GaAcO<sub>3</sub> [No. 140] | r²SCAN | volume 12.3 Å³/atom
β-elemental tin | r²SCAN | volume 27.6 Å³/atom; vs experimental value: volume = 27.05 Å³/atom (diffraction)
ScZrTc [I4mm] | r2SCAN+rVV10 | volume 19.8 Å³/atom
PtLi<sub>2</sub>N [No. 164] | r²SCAN | volume 12.4 Å³/atom